{"formula": "Sn2GeSi", "sg": "P-4m2", "case": "+1% biaxial strain in the (001) plane, other dimensions held", "xc": "MACE-MPA-0 (machine-learned potential)", "remark": "without LO-TO splitting", "highest zone-center phonon [cm⁻¹]": 284}
{"formula": "rutile GeO2", "case": "+1% equibiaxial strain in (001)", "xc": "PBE+D3(BJ)-ATM", "remark": "without LO-TO splitting", "highest zone-center phonon [cm⁻¹]": 788, "experiment": "unstrained GeO2 (rutile-type, P42/mnm): highest zone-centre phonon 873 cm⁻¹ (300 K, micro-Raman spectroscopy)"}
{"formula": "CoAuGe2", "sg": "Pmn21", "case": "uniaxial [100] strain of -3%", "xc": "DFT-PBEsol", "density of states within about 0.2 eV of the Fermi level [states/eV per atom]": 0.421}
{"formula": "Hf2SnSiO8", "sg": "I-4m2", "case": "+1.5% equibiaxial strain in (100)", "xc": "PBE0@PBE", "calculated band gap [eV]": 5.74}
{"formula": "LaZrBr2", "sg": "R3m", "case": "-0.5% equibiaxial strain in (0001)", "xc": "DFT (LDA)", "calculated band gap [eV]": 0.00}
{"formula": "β-SiBr4", "case": "+1.5% [001] uniaxial strain, lateral dimensions fixed", "xc": "rev-vdW-DF2", "electron effective mass [electron masses]": 0.62}
{"formula": "Nb2W2CN", "sg": "P4mm", "xc": "PET-OMat-S (machine-learned potential)", "elastic constant C44 [GPa]": 118.6, "Poisson's ratio (Hill average)": 0.287, "longitudinal speed of sound in a polycrystal [km/s]": 6.166, "transverse speed of sound in a polycrystal [km/s]": 3.372, "elastic Debye temperature [K]": 475.9}
{"formula": "paraelectric LiNbO3", "sg": "R-3c", "case": "+3% biaxial strain in the (0001) plane", "xc": "PET-OMat-S (machine-learned potential)", "energy relative to the unstrained cell [meV/atom]": 14.35, "mean in-plane stress, positive in tension [GPa]": 6.592}